crystal & symmetry & system & functional & remark & result & observed \\
\hline
Lu2Pt8GaSb & R3m & at 10 GPa & SevenNet-0 (machine-learned potential) & - & V/N 17.4 Å³ per atom & - \\
Ag2ZnSiSe4 & No. 164 & - & DFT (LDA) & doubtful: it includes the strain energy of another functional's geometry & E_form -0.06 eV/atom & - \\
rock-salt LaN & No. 225 & - & DFT-PBE & - & speed of sound (longitudinal, polycrystalline) 5.594 km s⁻¹; polycrystalline transverse sound velocity 3.149 km s⁻¹; elastic Debye temperature θ_D 393.1 K & Debye temperature = 300 K (B1, calorimetric, computed per mole of metal atoms only, low-temperature specific heat) \\
In2GaSb3 & No. 156 & - & DFT-r2SCAN & - & density of states within about 0.2 eV of the Fermi energy 0.028 states/eV per atom & - \\
HfMoCo4 & No. 216 & - & SevenNet-l3i5 (machine-learned potential) & without LO-TO splitting & highest optical phonon frequency at Γ 344 cm^-1 & - \\
Zr3Ta3Mo2Si4 & No. 38 & +3.6% shear deformation between [100] and [001] & MACE-MPA-0 (machine-learned potential) & - & E_strained − E_unstrained 7.476 meV per atom; shear stress component 3.961 GPa & - \\
RuFeNiAl & No. 216 & -1.6% [111] uniaxial strain & MACE-MPA-0 (machine-learned potential) & - & E_strained − E_unstrained 3.110 meV per atom; uniaxial normal stress (compression negative) -4.932 GPa & - \\
AgCuO & No. 67 & - & DFT-PBEsol & - & E_form -0.27 eV/atom & - \\
BaSrHfZrO6 & No. 216 & - & DFT-PBE & - & V/N 14.7 Å³ per atom & - \\
W2Mo2S7Se & Cm & - & MACE-MPA-0+D3(BJ) (machine-learned potential) & - & V/N 18.2 Å³ per atom & - \\
Al4AsN3 & Cm & - & DFT (LDA) & - & E_form -1.20 eV/atom & - \\
body-centered cubic Ta & - & at 2 gigapascals & revPBE & - & density of states within about 0.2 eV of the Fermi energy 1.350 states/eV per atom; average Fermi velocity 5.843 10⁵ m/s; isotropic shear modulus μ (Hill approximation) 70.13 GPa; Young's modulus (Voigt–Reuss–Hill average) 188.2 GPa; elastic stiffness constant C11 272.8 GPa; elastic stiffness constant C12 160.7 GPa & Ta (Im-3m) at ambient pressure: Young's modulus = 186 GPa (bulk), C11 = 260.9 GPa (single crystal, 300 K), C12 = 157.4 GPa (single crystal, 300 K); Ta (bcc, Im-3m) at ambient pressure: shear modulus = 68.6 GPa \\
ZrNbO4 & No. 166 & - & DFT-PBEsol & - & E_form -2.95 eV/atom & - \\
Sn5GeSi10 & P2 & - & DFT-r2SCAN & - & V/N 24.4 Å³ per atom & - \\
Cs2Te & Fm-3m & - & GW (G0W0 from PBE) & - & theoretical VBM–CBM gap 3.28 eV & Cs2Te (Pnma): band gap = 3.2 eV (p-type) \\
ilmenite-type MgSiO3 & - & under biaxial strain of +3% in the (0001) plane & DFT-PBEsol & - & ε_⊥ (normal to the (0001) plane) -1.295 % & - \\